Calculated properties

| Compound | Space group | Theory | Result | observed |
|---|---|---|---|---|
| Fe7Ta3O18 | P312 | DFT (r2SCAN) | E_f -2.14 eV atom⁻¹ | - |
| TiSn2As4 | P3m1 | r²SCAN+rVV10 | average volume per atom 21.6 Å³/atom | - |
| CuAl2S4 | Fd-3m | DFT (r2SCAN) | bulk modulus B 94 GPa | - |
| LiZnP | P63/mmc | DFT (r2SCAN) | average volume per atom 16.6 Å³/atom | LiZnP (F-43m): volume 16.08 Å³/atom (diffraction) |